Within GAM, ordered Na0.75Li0.25BC (P-6m2) is found to have a volume per atom of 9.2 Å3/atom.

A Te substitutional on Ca in calcium oxide CaO (substituted fraction x = 1/16) was studied in TASK (remark: doubtful: the run may have ended in a false, metastable or unconverged electronic or spin state), where its total magnetization of the cell equals 2 μ_B and its maximum atom-resolved spin moment equals 0.813 μ_B.

α-ZrSi (Pnma) was studied in DFT-LDA (remark: doubtful: it includes the strain energy of another functional's geometry), where its ΔH_f equals -1.01 eV atom⁻¹. Experiment gives it a formation enthalpy of -37 kcal/mol (FeB type, 298 K).

ordered PbTe0.5S0.5 (Pmmm) was studied in HSE, where its ρ equals 7.787 g cm⁻³, its mean NN distance equals 3.052 Å, its lattice parameter along the a axis equals 4.385 Å, its unit-cell edge length b equals 6.317 Å, its unit-cell edge length c equals 13.26 Å and its average nearest-neighbor distance around S (CN = 6) equals 3.054 Å.

The (1 0 0) face of molybdenum cobalt silicide Mo2Co3Si4 (Imm2) (t_film = 7.7 Å) was studied in r²SCAN, where its vacuum work function equals 4.68 eV.

A neutral Fe vacancy (site 2 of 3) in iron cobalt nickel boride Fe4Co3NiB4 (Amm2) (relative to the pure elements, supercell of 36 atoms) was studied in r²SCAN, where its formation enthalpy equals 2.06 eV.

Within HSE, the (10-10) surface of NiPo (P63/mmc) (14.4 Å film) is found to have a vacuum work function of 4.41 eV.

AuAg4Al intermetallic (Cmmm) was studied in EAM (force field) (remark: doubtful: it relaxed to a cell whose proportions differ from the given one's by over 8%), where its volume per atom equals 16.8 Å3/atom.

Within OFR2, a Br substitutional on O (3-fold site) in M-YTaO4 (substituted fraction x = 1/16) is found to have a calculated largest eigenvalue gap in the neighborhood of the Fermi level of 2.785 eV and a calculated E_gap (HOMO-LUMO) of 0.398 eV. When undoped YTaO4 (C2/c) is measured, the band gap is 5.0 eV (transmittance).

Within r²SCAN, a Cd substitutional on Zn in Au3Zn intermetallic (P-6m2) (substituted fraction x = 1/9) (remark: doubtful) is found to have a DOS within ~0.4 eV of E_F of 0.360 states/eV per atom.

A neutral native Bi interstitial in CoCuSnBi intermetallic (P3m1) (supercell of 36 atoms) was studied in HSE, where its DOS within ~0.4 eV of E_F equals 0.377 states/eV per atom.

Within r2SCAN+SOC, the thorium platinum silicide ThPt2Si2 (Fmmm) is found to have a DOS within ~0.4 eV of E_F of 0.485 states/eV per atom, an arithmetic mean of the Voigt and Reuss shear moduli of 47.72 GPa, an E_VRH of 130.9 GPa, a Poisson's ratio (Voigt–Reuss–Hill average) of 0.372, a polycrystalline longitudinal sound velocity of 4.315 km s⁻¹ and a S-wave velocity of the polycrystalline material of 1.948 km s⁻¹.